alpha-quartz SiO2 in P3121
functional: GLLB-SC
calculated band gap Eg: 9.51 eV
experiment: band gap 8.9 eV (hexagonal, direct)

thortveitite-type copper pyrophosphate(110) surface, 15.6 Å film
functional: MACE-MPA-0 (machine-learned potential)
γ_surf: 0.31 J/m²

β-gallium(III) selenide(010) surface in Cc, no. 9, 11.7 Å film
functional: PBE+D3(BJ)
ionization potential (IP): 5.23 eV

W2MoTe2SSe3, 2D sheet
functional: PBE+rVV10L
remark: doubtful
ionization potential (IP): 4.96 eV

ordered TiCl1.5Br1.5 in Pm, no. 6
functional: PBE+D3(BJ)
remark: doubtful
spin polarisation in the vicinity of the Fermi level: 30.30 %

cobalt disilicide in P4/mmm, no. 123
functional: GGA-PBEsol
calculated band gap Eg: 0.00 eV

TiMnZnPb in Pmm2
functional: GGA-PBEsol
lattice constant a: 2.953 Å
lattice parameter b: 3.906 Å
lattice parameter c: 5.856 Å
ρ_calc: 9.227 g/cc
average nearest-neighbor distance ⟨dNN⟩: 2.653 Å
minimum atomic pair distance r_min: 2.531 Å

GaAl3P2Sb2(11-20) surface in R3m, no. 160, 4.2 Å film
functional: GGA-PBE
average nearest-neighbor distance ⟨dNN⟩: 2.437 Å
film thickness (nucleus to nucleus): 3.043 Å
minimum atomic pair distance r_min: 2.304 Å

calcium bromide chloride(110) surface in P2/m, no. 10, 14.2 Å film
functional: LDA
E_vac − E_CBM: 2.57 eV

neodymium hexaboride(110) surface in Pm-3m, no. 221, 8.7 Å film
functional: r²SCAN
work function φ: 5.11 eV
experiment: work function 3.16 eV (single crystal, (110) face, 295 K, photoemission)

Ba2SrTi3O9 in P3m1
functional: TPSS
calculated band gap Eg: 2.58 eV

CdZn2S2Se in Imm2, no. 44
functional: GGA-PBEsol
formation energy per atom: -0.69 eV per atom

RhPbBi intermetallic in Ima2, no. 46, (010) surface, 10.1 Å film
functional: GGA-PBEsol
calculated band gap Eg: 0.00 eV

Cu in Fm-3m, (111) surface, 6.2 Å film
functional: GGA-PBE
remark: doubtful
near-Fermi-level density of states (DOS, window half-width ≈ 0.2 eV): 0.350 states/eV per atom

In2SbBi in R3m, (11-20) surface, 9.5 Å film
functional: HSE06
calculated band gap Eg: 0.82 eV

lithium gold copper antimonide (Li4AuCuSb2) in R3m, no. 160, (11-20) surface, 11.3 Å film
functional: GGA-PBEsol
E_vac − E_CBM: 3.43 eV